Simulation summary

We ran GGA-PBEsol on rock-salt SrS and found that its hole mass (harmonic mean over directions) is 0.500 m_e.

When a two-dimensional crystal of As (in-plane uniaxial ε = +2%, ⊥ shortest lattice translation) is calculated with SevenNet-l3i5 (machine-learned potential), the energy relative to the unstrained cell is 0.845 meV/atom and the uniaxial stress, positive in tension is 0.312 N/m.

When Zr3Si5C8 in P-4, no. 81 (+1.5% biaxial strain parallel to (100)) is calculated with MS2, the hole mass (harmonic mean over directions) is 0.850 m_e, the energy relative to the unstrained cell is 3.925 meV/atom and the mean in-plane stress, positive in tension is 3.425 GPa.

When Mg6CdZnO8 in P4/mmm, no. 123 (+2% axial strain in the [001] direction) is calculated with GGA-PBE, the calculated band gap is 1.2 eV.

When GaP is calculated with WC, the hole mass (harmonic mean over directions) is 0.204 m_e. Experimentally, it has a hole mass of 0.67 m_e (sphalerite).

We ran GGA-PBEsol on GaAl4P5 in R3m and found that its transverse speed of sound in a polycrystal is 4.166 km/s and its elastic Debye temperature is 505.2 K.

When spinel Hf3N4 is calculated with r²SCAN, the calculated band gap is 1.3 eV. In experiments on Hf3N4 (I-43d), the band gap is 1.8 eV (at an unstated temperature, by x-ray absorption and emission).

We ran revTPSS on MnFePtNi in P4mm, no. 99 (-0.8% biaxial strain parallel to (110)) and found that its calculated band gap is 0.0 eV.